First-principles data

tetragonal Fr2BaCl4 [I4/mmm, No. 139] by r²SCAN+SOC -> electron band mass 0.43 m_0
tetragonal Mg2GeSe4 [I-42m, No. 121] by HSE06 -> V/N 27.9 A^3/atom
monoclinic BaSrMgB2S6 [Cm, No. 8] by r²SCAN+D3(BJ) (remark: doubtful: it includes the strain energy of another functional's geometry) -> E_f -1.51 eV atom⁻¹
tetragonal ordered Mg0.5Cd0.25Zn0.25O [P-4m2, No. 115] by r²SCAN -> lowest zone-center optical phonon frequency (negative if imaginary) 78.92 cm-1, average high-frequency dielectric constant 3.695, zero-frequency electronic refractive index (directional average) 1.922
cubic K2PtF6 [Fm-3m, No. 225] by HSE06 -> calculated energy band gap 4.97 eV
tetragonal La2Mn2O3Te2 [I4/mmm, No. 139] by PBEsol (remark: without LO-TO splitting) -> highest phonon wavenumber at q = 0 (without LO–TO splitting) 426 cm-1
cubic BP, -3.6% [001] uniaxial strain by PET-OMAD-S (machine-learned potential) -> V/N 11.3 A^3/atom [experimental value: unstrained BP (F-43m): volume = 11.77 Å³/atom (diffraction)]
anatase (TiO2) by HSE06 -> calculated energy band gap 3.62 eV [experimental value: band gap = 3.2 eV (anatase, bulk value)]
chalcopyrite ZnSiN2 by PBEsol -> Debye temperature from elastic constants 753.3 K
tetragonal ordered W0.5Mo0.5Pt2 [P4/mmm, No. 123], +2.4% [001] uniaxial strain by EAM (force field) (remark: without LO-TO splitting) -> highest phonon wavenumber at q = 0 (without LO–TO splitting) 179 cm-1
Cd3InGa2P3Se3 [Cm] by rMS-RPBEl -> calculated energy band gap 0.80 eV
monoclinic Rb2CaThSe4 [P2/m, No. 10] by PBEsol+SOC -> calculated energy band gap 1.87 eV
trigonal Ru3Sb2 [P-3m1, No. 164] by r²SCAN -> density of electronic states g(E) within roughly 0.2 eV on either side of the Fermi level 0.697 states/eV per atom
cubic YAuZnIn [F-43m, No. 216] by PBEsol -> calculated energy band gap 0.00 eV
orthorhombic Ta2V3 [Fmmm, No. 69] by MACE-MPA-0 (machine-learned potential) -> V/N 15.6 A^3/atom
rhombohedral CdZn2In2O6 [R3m, No. 160] by SevenNet-0 (machine-learned potential) -> elastic constant C44 30.99 GPa, VRH Poisson's ratio 0.374, isotropic aggregate VP 5.321 km/s, transverse wave speed cT in a polycrystalline solid 2.386 km/s, Debye temperature from elastic constants 332.3 K